Calculated properties

When TbIrSi2 (#71) (-1% uniaxial strain along [100]) is calculated with PET-OMat-S (machine-learned potential), the volume is 17.9 A^3/atom.
When C15 ScIr2 (+1.6% biaxial strain in the (110) plane) is calculated with DFT (PBE), the volume is 17.3 A^3/atom. Experimentally, unstrained ScIr2 (Fd-3m) has a volume of 16.53 Å³/atom (diffraction).